Calculated properties

Within PBEsol, AgCuV2O4 in P-6m2 is found to have a D(E) averaged from about 0.2 eV below to about 0.2 eV above EF of 0.564 states/eV per atom, a spin polarization P close to the Fermi level of -2.38 %, a modulus of rigidity (Hill average) of 44.95 GPa, a Hill-averaged Young's modulus of 113.6 GPa, a single-crystal elastic constant C11 of 223.8 GPa and a single-crystal elastic constant C12 of 71.09 GPa.

Within LDA, AuCu in I41/amd (remark: doubtful: it includes the strain energy of another functional's geometry) is found to have a formation enthalpy of 0.0 eV per atom. In the lab, AuCu (P4/mmm) shows a formation enthalpy of -18 kJ/mol (320 K).